Bulk modulus: calculated and measured

### ε-FeSi (P213)
| source | value | notes |
|---|---|---|
| expt. | 176 GPa | B20, single crystal, single-crystal X-ray diffraction |
| hybrid DFT (HSE06) | 150 GPa | calculated |
| DFT (r2SCAN) | 197 GPa | calculated |
| DFT (PBE) | 218.2 GPa | calculated |

### ZnAl2O4 spinel (Fd-3m)
| source | value | notes |
|---|---|---|
| expt. | 201.7 GPa | gahnite, powder, isothermal, third-order Birch-Murnaghan, unusually high K' = 7.62 |
| expt. | 211 GPa | polycrystal |
| expt. | 202 GPa | normal spinel, powder |
| expt. | 207 GPa | gahnite, spinel, 298 K, isothermal, K' fixed at 4, high-pressure X-ray diffraction |
| PBE0 | 212 GPa | calculated |
| hybrid DFT (HSE06) | 211 GPa | calculated |
| DFT-LDA | 218 GPa | calculated |

### pyrolusite (MnO2)
| source | value | notes |
|---|---|---|
| expt. | 260 GPa | pyrolusite, isothermal |
| DFT (PBE) | 222 GPa | calculated |
| DFT (PBEsol) | 243 GPa | calculated |
| hybrid DFT (HSE06) | 263 GPa | calculated |

### AlB2-type HfB2 (P6/mmm)
| source | value | notes |
|---|---|---|
| expt. | 282 GPa | powder, radial X-ray diffraction under pressure |
| PBE0 | 263 GPa | calculated |
| DFT-LDA | 277.8 GPa | calculated |
| DFT (PBE) | 250.6 GPa | calculated |

### CuMnO2 (C2/m)
| source | value | notes |
|---|---|---|
| expt. | 116 GPa | monoclinic distorted delafossite, powder, synchrotron XRD in diamond anvil cell |
| DFT-LDA | 213 GPa | calculated |
| DFT (r2SCAN) | 129 GPa | calculated |
| DFT (PBE) | 103 GPa | calculated |

### C11b WSi2
| source | value | notes |
|---|---|---|
| expt. | 222 GPa | - |
| DFT (PBEsol) | 233.1 GPa | calculated |
| hybrid DFT (HSE06) | 243 GPa | calculated |
| DFT (PBE) | 218.8 GPa | calculated |

### hcp Tm (P63/mmc)
| source | value | notes |
|---|---|---|
| expt. | 44.5 GPa | hcp, 300 K, adiabatic |
| hybrid DFT (HSE06) | 46.3 GPa | calculated |
| DFT (PBEsol) | 48.4 GPa | calculated |
| DFT (PBE) | 45.5 GPa | calculated |

### KSrPO4 (Pnma)
| source | value | notes |
|---|---|---|
| expt. | 60 GPa | orthorhombic, high-pressure powder XRD |
| DFT (r2SCAN) | 69 GPa | calculated |
| r²SCAN+rVV10 | 74 GPa | calculated |

### cubic perovskite TlCdF3
| source | value | notes |
|---|---|---|
| expt. | 59.93 GPa | perovskite (cubic), 298 K, adiabatic, ultrasonic pulse |
| expt. | 60.93 GPa | perovskite (cubic), 298 K, adiabatic, Brillouin scattering |
| DFT (r2SCAN) | 70 GPa | calculated |

### calcite-type InBO3
| source | value | notes |
|---|---|---|
| expt. | 158 GPa | synchrotron powder XRD in a diamond anvil cell at room temperature |
| DFT (PBE) | 149.2 GPa | calculated |
| DFT (r2SCAN) | 174 GPa | calculated |
| DFT (PBEsol) | 165.9 GPa | calculated |

### VSe2 (P-3m1)
| source | value | notes |
|---|---|---|
| expt. | 46.5 GPa | 1T trigonal, 300 K, high-pressure powder x-ray diffraction |
| DFT-LDA | 53 GPa | calculated |

### marcasite-type RuN2
| source | value | notes |
|---|---|---|
| expt. | 330 GPa | equation of state |
| DFT (PBE) | 290 GPa | calculated |
| hybrid DFT (HSE06) | 319.6 GPa | calculated |
| DFT (PBEsol) | 332.6 GPa | calculated |